DFT results

According to HSE06, TaTi2Ge3 (P2/m) has a formation enthalpy of -0.28 eV atom⁻¹. According to PET-OMat-S (machine-learned potential), M'-gadolinium tantalate (remark: without LO-TO splitting) has a top zone-centre optical mode of 780 cm-1. At the PBEsol level, CuLi2PS4 (I-4) shows a volume per atom of 18.2 Å3/atom. At the PET-OMat-S (machine-learned potential) level, TaAgCo2 (P4/mmm) shows an incompressibility of 162 GPa. According to HSE06, WV2B6 (P6/mmm) has a calculated E_gap of 0.00 eV. In experiments on NbO2 (I41/a), the volume is 11.72 Å³/atom (diffraction). According to vdW-DF-cx, NbO2 (niobium dioxide) (R3m) has a volume per atom of 12.7 Å3/atom. According to r2SCAN, Zr3ScGe2 (P-4m2) has a D_calc of 6.392 g cm⁻³, an average nearest-neighbor distance of 2.807 Å, a lattice constant a of 3.978 Å, a lattice constant c of 7.614 Å and a mean distance between the germanium site and the 9 closest atoms of 2.875 Å. At the r2SCAN level, Ca3BeO4 (I-42m) shows a lowest zone-centre optic mode frequency (negative when imaginary) of 155.0 cm-1, a mean clamped-ion dielectric constant of 3.441, a static refractive index n(0) averaged over directions of 1.855 and a ne − no of -0.027. According to PBEsol, Mg2K2PAs (P4mm) (remark: doubtful) has an orientationally averaged effective hole mass (harmonic average) of 0.670 m_e. According to LDA, Sn3Pb3SeS5 (Cm) (+1.5% (100) biaxial strain) (remark: doubtful: the gap is so narrow that the bands may be crossed or inverted) has a calculated E_gap of 0.12 eV. According to LDA, Mn4BC (I422) (remark: without LO-TO splitting) has a top zone-centre optical mode of 654 cm-1. At the MS-B86bl level, LiTiPtAl (F-43m) shows a volume per atom of 14.3 Å3/atom. At the DD-RSH-CAM level, RbHBrI (Pm) (at the lattice parameters of CsHBrI) shows a calculated lowest direct bandgap of 6.460 eV. At the HISS level, B19 MoRh (Pmma) shows a density of electronic states g(E) within roughly 0.2 eV on either side of the Fermi level of 0.593 states/eV per atom and an average vF of 6.547 10⁵ m/s. According to PBEsol, Ni2Al3 (Immm) (-2% (100) biaxial strain) has a density of electronic states g(E) within roughly 0.2 eV on either side of the Fermi level of 0.416 states/eV per atom, a total energy per atom referenced to zero strain of 8.073 meV atom⁻¹ and an avg. in-plane stress (+ = tension) of -4.982 GPa. Experimentally, Ca2SnO4 (Pbam) has a band gap of 5.05 eV. At the LAK level, Ca2SnO4 (I4/mmm) shows a calculated E_gap of 3.73 eV. At the GFN1-xTB (tight binding) level, MgTi2O4 (Fd-3m) (+3% biaxial strain in the (110) plane) shows a density of electronic states g(E) within roughly 0.4 eV on either side of the Fermi level of 1.175 states/eV per atom, a total energy per atom referenced to zero strain of 9.969 meV atom⁻¹ and an avg. in-plane stress (+ = tension) of 5.430 GPa. At the HSE06 level, CdB2GeO6 (R-3) shows a calculated E_gap of 5.46 eV. At the PBEsol level, Pt3Mn (Pm-3m) (at the lattice parameters of MnFe3) shows a lowest zone-centre optic mode frequency (negative when imaginary) of 239.7 cm-1. According to PET-MAD-S 1.6+D3(BJ) (machine-learned potential), Li2O (lithium oxide) (Fm-3m) (+1.6% (110) biaxial strain) has a total energy per atom referenced to zero strain of 2.735 meV atom⁻¹ and an avg. in-plane stress (+ = tension) of 3.450 GPa. According to HSE06, In3Co2Mn (Cmmm) (remark: doubtful: the cell isn't fully relaxed; without LO-TO splitting) has a top zone-centre optical mode of 257 cm-1. According to r2SCAN, CrMoV2 (Fm-3m) has a volume per atom of 13.3 Å3/atom. At the AM05 level, PbB2ZrO6 (R-3) shows a calculated E_gap of 3.97 eV. According to PBEsol, InSnRbBr5Cl (P1) has a D_calc of 3.729 g cm⁻³, an average nearest-neighbor distance of 2.733 Å, a lattice constant a of 7.248 Å, a cell length b of 7.272 Å, a lattice constant c of 7.306 Å and an average bond length from Cl to its 2 closest atoms of 2.697 Å.